At the GFN1-xTB (tight binding) level, Ti4C3N [Pm-3m] (ε_[001] = -1.5%, uniaxial) (remark: without LO-TO splitting) shows a highest zone-center phonon frequency of 577 cm-1. At the HSE06@PBE level, Cs2Mg3N2Se [P6/mmm] shows a theoretical smallest direct gap of 0.902 eV. At the GGA-PBEsol level, anhydrite II (CaSO4) (under biaxial strain of -4.5% in the (010) plane) shows an energy relative to the unstrained cell of 28.30 meV/atom and a mean in-plane stress, positive in tension of -8.297 GPa. At the LAK level, the sodium lanthanum iron oxide NaLa2FeO6 [R-3] shows a largest spin moment on one atom of 2.691 μB. According to HSE, pyrochlore AgTaO3 has a theoretical band gap of 2.5 eV. At the GGA-PBEsol level, Li4NaF5 [I4/mmm] (+1.12% shear strain between [001] and [100]) shows a mean electron effective mass of 0.83 m_e. According to Stillinger-Weber (force field), 8H-ZnS [P63mc] (under biaxial strain of -0.8% in the (0001) plane) has a volume of 20 Å³/atom. When unstrained ZnS (8-layer polytype, P63mc) is measured, the volume is 19.71 Å³/atom (diffraction). According to GGA-PBE, PdPtAsI [P3m1] has a formation energy of -0.1 eV/atom. According to GGA-PBEsol, the titanium tantalum niobium carbide Ti3Ta2Nb3C4 [P3m1] (under biaxial strain of +2.4% in the (0001) plane) has a volume of 14 Å³/atom. According to rev-vdW-DF2, alpha-GeSe [Pnma] has a volume of 24 Å³/atom. As measured, it has a volume of 22.91 Å³/atom (diffraction). According to GGA-PBEsol, a 2D form of C (+3.2% in-plane biaxial strain) has a theoretical band gap of 0.0 eV. At the r²SCAN level, Pb3STe2 [I4/mmm] shows a density of 7.788 g/cm³, a mean distance to the nearest neighbour of 3.077 Å, a lattice constant a of 4.514 Å, a lattice constant c of 19.02 Å and a mean distance from the Pb site to its 6 nearest neighbours of 3.189 Å. At the optB88-vdW level, WC-type NbN [P-6m2] shows a lowest optical phonon at the zone centre (negative if imaginary) of 499.5 cm⁻¹. According to PET-OMat-S+D3(BJ) (machine-learned potential), TiSnS2Se2 [P3m1] has a bulk modulus of 37 GPa. At the GGA-PBEsol level, rosiaite (PbSb2O6) (biaxially strained by +2.4% in the (10-10) plane, cell otherwise fixed) shows a lowest optical phonon at the zone centre (negative if imaginary) of 51.91 cm⁻¹, a mean electronic relative permittivity of 4.551 and a long-wavelength refractive index (mean over directions) of 2.133. Experimentally, unstrained PbSb2O6 (P-31m) has a refractive index of 1.92 (at 589 nm, along c, immersion in Cargille liquids). According to MACE-MPA-0 (machine-learned potential), the niobium vanadium silicide Nb4VSi [P4/mcc] has a shear modulus (Hill average) of 45.62 GPa, a Young's modulus (Hill average) of 124.5 GPa, an elastic constant C11 of 184.8 GPa, an elastic constant C12 of 121.4 GPa, an elastic constant C13 of 141.0 GPa and an elastic constant C33 of 206.3 GPa.